Computed values

| compound | space group | system | method | remark | result | expt. |
|---|---|---|---|---|---|---|
| PSe2 | C2 | - | optPBE-vdW | - | calculated lowest direct band-gap energy E_dir 1.378 eV | - |
| SrMgTl2Cl6 | R-3 | - | LDA | - | calculated lowest direct band-gap energy E_dir 3.784 eV | - |
| Ga4GeAs2Se | I-42m | at the lattice parameters of Ga4GeSb2Se | HSE06 | - | calculated lowest direct band-gap energy E_dir 0.274 eV | - |
| Al5P3Sb2 | R3m | - | HISS+SOC | - | calculated lowest direct band-gap energy E_dir 1.313 eV; hole effective mass mh* harmonically averaged over directions 0.268 m_0 | - |
| MgZn3Se4 | R3m | - | r2SCAN | - | calculated lowest direct band-gap energy E_dir 2.032 eV | - |
| AgAlTe2 | I-42d | at 8 GPa | r2SCAN | - | calculated lowest direct band-gap energy E_dir 1.909 eV | AgAlTe2 (I-42d) at ambient pressure: band gap = 2.35 eV |
| tetragonal BaO2 | I4/mmm | - | HSE06 | - | calculated lowest direct band-gap energy E_dir 3.850 eV | - |
| WGe2 | P6222 | on the lattice of CrGe2 | HSE06 | doubtful: the gap is so narrow that the bands may be crossed or inverted | calculated lowest direct band-gap energy E_dir 0.755 eV | - |
| Cs2SeSO5 | P1 | - | evGW0@r²SCAN | - | calculated lowest direct band-gap energy E_dir 7.100 eV | - |
| Zn8SSe7 | P3m1 | - | LDA | - | calculated lowest direct band-gap energy E_dir 1.266 eV | - |
| CsGaPH | P3m1 | - | HSE06 | - | calculated lowest direct band-gap energy E_dir 2.329 eV | - |
| Li2LaScTe4 | P2/m | - | AM05 | - | calculated lowest direct band-gap energy E_dir 0.740 eV | - |
| GaAlS2Se | Cm | -1.2% uniaxial strain along [010] | mTASK | - | calculated lowest direct band-gap energy E_dir 3.533 eV | - |
| Cs2Hg3Hf2S8 | P-1 | - | HSE12s | - | calculated lowest direct band-gap energy E_dir 3.136 eV | - |
| Na5CuO4 | C2/m | - | HSE06 | - | calculated lowest direct band-gap energy E_dir 2.489 eV | - |
| Sr3CaCl8 | I4/mmm | - | LDA | - | calculated lowest direct band-gap energy E_dir 4.761 eV | - |
| Ga3AlAs2Sb2 | R3m | uniaxially strained by -2% along [1-100] | HSE06 | - | calculated lowest direct band-gap energy E_dir 0.173 eV | - |
| LiIBr2 | R-3m | - | HSE06 | - | calculated lowest direct band-gap energy E_dir 1.828 eV | - |
| InGa4P3As2 | R3m | - | PBE0 | - | calculated lowest direct band-gap energy E_dir 2.254 eV | - |
| Au3Hg2In3Te8 | P-4 | at the lattice parameters of Ag3Hg2In3Te8 | r²SCAN+rVV10+SOC | doubtful: the gap is so narrow that the bands may be crossed or inverted | calculated lowest direct band-gap energy E_dir 0.036 eV | - |
| B3 BeS | - | uniaxially strained by +1% along [001] | M06-SX | - | calculated lowest direct band-gap energy E_dir 7.157 eV; E_strain 0.545 meV per atom; uniaxial tensile stress (negative in compression) 1.367 GPa | - |
| alpha-HgS | - | - | DD-r²SCANH | - | calculated lowest direct band-gap energy E_dir 2.390 eV | band gap = 2.07 eV (red) |
| α-SnS | Pnma | -3% biaxial strain in the (001) plane | HISS | - | calculated lowest direct band-gap energy E_dir 1.792 eV; E_strain 6.730 meV per atom; direction-averaged in-plane stress σip (positive for tension) -1.498 GPa | unstrained SnS (alpha-SnS, orthorhombic Pnma): smallest direct gap = 1.3 eV (single crystal, 300 K, spectroscopic ellipsometry) |
| In2AlBAs4 | Amm2 | on the lattice of In2AlBP4 | HSE06 | - | calculated lowest direct band-gap energy E_dir 0.488 eV | - |
| ScAl4N5 | I-4m2 | -2.25% uniaxial strain along [100], other dimensions held | HSE06 | - | calculated lowest direct band-gap energy E_dir 3.729 eV | Sc0.20Al0.80N (wurtzite, P63mc): band gap = 5.4 eV (film, optical absorption) |
| HfZr2SiO8 | P-42m | at the lattice parameters of HfZr2TiO8 | HSE06 | - | calculated lowest direct band-gap energy E_dir 5.399 eV | - |
| orthorhombic BaSi2 | - | (010) in-plane biaxial strain of +1.6% | evGW@r²SCAN | - | calculated lowest direct band-gap energy E_dir 1.733 eV | BaSi2 (Pnma): smallest direct gap = 1.39 eV (film, 500 nm, 295 K, direct absorption edge from photocurrent spectrum) |
| GeSi7 | Cm | on the lattice of SnSi7 | PBEsol | - | calculated lowest direct band-gap energy E_dir 0.842 eV | - |
| Fr2AsOCl4F | I4mm | uniaxially strained by -1.6% along [001] | HSEsol | - | calculated lowest direct band-gap energy E_dir 3.453 eV | - |
| InGaN2 | P-4m2 | at 5 GPa | B3PW91 | - | calculated lowest direct band-gap energy E_dir 1.844 eV | In0.5Ga0.5N (alloy, wurtzite, P63mc): band gap = 1.75 eV (film, 295 K, optical absorption) |
| WOCl4 | I4 | +1% biaxial strain in the (001) plane | SOGGA | - | calculated lowest direct band-gap energy E_dir 2.028 eV | - |
| OCl2 | I4_1/amd | - | TASK | - | calculated lowest direct band-gap energy E_dir 1.787 eV | - |